Simulation summary

## zinc-blende boron phosphide (space group F-43m)
GGA-PBE results
volume: 11.8 Å³ per atom
measured: volume 11.77 Å³/atom (diffraction)

## cubic boron nitride, pressure: 4 GPa
r²SCAN results
volume: 5.8 Å³ per atom
measured: BN (F-43m) at ambient pressure: volume 5.91 Å³/atom (diffraction)

## B2 TlLa
LDA results
volume: 29.1 Å³ per atom
measured: volume 30.49 Å³/atom (diffraction)

## hexagonal lanthana (space group P-3m1)
PET-MAD-S 1.6 (machine-learned potential) results
volume: 16.3 Å³ per atom
measured: La2O3 (Ia-3): volume 18.62 Å³/atom (diffraction)

## zinc-blende aluminum phosphide (space group F-43m)
GFN1-xTB (tight binding) results
volume: 21.5 Å³ per atom

## ZnO (space group F-43m)
PBE+D3(BJ) results
volume: 12.1 Å³ per atom
measured: ZnO (P63mc): volume 11.90 Å³/atom (293 K, diffraction)

## silver subfluoride (Ag2F), [1-100] axis strained uniaxially by +1%
r²SCAN results
volume: 14.9 Å³ per atom
measured: unstrained Ag2F (P-3m1): volume 14.56 Å³/atom (diffraction)

## Zn2SSe (space group P-4m2)
PET-OMAD-S+D3(BJ) (machine-learned potential) results
volume: 20.1 Å³ per atom

## MgHgS2 (space group P-4m2), -2% biaxial strain in the (001) plane
GGA-PBEsol results
volume: 23.7 Å³ per atom

## tetragonal ZnCdS2 (space group P-4m2)
PET-OMAD-S+D3(BJ) (machine-learned potential) results
volume: 21.2 Å³ per atom

## trigonal GaBP2 (space group P3m1), pressure: 3 GPa
PET-MAD-S 1.6 (machine-learned potential) results
volume: 15.3 Å³ per atom

## tetragonal CdTi2 (space group I4/mmm)
LDA results
volume: 17.0 Å³ per atom
measured: volume 18.36 Å³/atom (diffraction)